Calculated properties

- Ga2 In2 S3 Se1 [#160], +1% isotropic strain within the (0001) plane: HSE06+D3(BJ) computed smallest direct gap 1.495 eV, strain energy Es 1.702 meV per atom, avg. in-plane stress (+ = tension) 1.122 GPa
- Hg2 Mg1 Te4 Zn1 [#156], sheared by +2.25% between the [112̄0] and [0001] axes: HSE06 hybrid DFT computed smallest direct gap 0.856 eV, strain energy Es 0.713 meV per atom, shear stress component 0.304 GPa
- Au2 La1 Y2 Zn1 [#107]: r2SCAN meta-GGA computed Eg 0.00 eV
- Al2 Ca1 O4 [#11]: r2SCAN meta-GGA average volume per atom 10.3 Å³/atom [observed: Al2 Ca1 O4 (P21/c): volume = 12.73 Å³/atom (diffraction)]